Calculated properties

Calculations on diamond (carbon) (single point on the r2SCAN geometry) with r2SCAN with independent particles and HSE06's gap, where absorption reaches 1 per μm (remark: by direct transitions alone, 1.69 eV above the indirect gap) yield a theoretical optical energy gap of 7.00 eV. Experiment gives it a band gap of 5.33 eV (diamond).

With BEEF-vdW, we obtain for karelianite (vanadium sesquioxide) a ΔE_f of -2.29 eV per atom. Experiment gives it a formation enthalpy of -290 kcal/mol (298 K).

Calculations on monoclinic aluminum molybdate with revPBE+D3 (remark: D3 may have made this false) yield a unit-cell parameter a of 15.396 Å, a cell parameter along the b axis of 8.969 Å, a lattice parameter c of 15.316 Å and an angle between the a and c axes of 109.46 degrees.

Calculations on hexagonal perovskite Ba5Nb4O15 with LAK yield a theoretical VBM–CBM gap of 3.30 eV. In experiments on it, the band gap is 3.85 eV (layered perovskite).

With BLYP, we obtain for CZTSe [I-42m] an atomic volume of 25.6 Å^3/atom. In experiments on Cu2ZnSnSe4 (I-42m), the volume is 22.93 Å³/atom (diffraction).

With RPBE, we obtain for thallium bismuth telluride [R-3m] a ΔE_f of -0.33 eV per atom.

With r2SCAN+rVV10 with independent particles and r2SCAN+rVV10's gap, at 589 nm, we obtain for rock salt rubidium bromide [Fm-3m] (cell and ions relaxed in r2SCAN+rVV10) a refractive index n of 1.66 and a linear birefringence of 0.000. Experiment gives RbBr (Fm-3m) a refractive index of 1.553 (powder, at 589 nm, grain immersion in white light).

With DFT (PBE), we obtain for wurtzite beryllium oxide [P6_3mc] a longitudinal sound speed of 11.8 km/s, a transverse acoustic velocity of 7.21 km/s and a Debye temperature of 1237 K. In experiments on it, the longitudinal speed of sound is 11636 m/s (ceramic, 99.5% pure, density 2.86 g/cm3, goniometric acoustic velocity), the transverse speed of sound is 7059 m/s (ceramic, 99.5% pure, density 2.86 g/cm3, goniometric acoustic velocity) and the Debye temperature is 1173 K.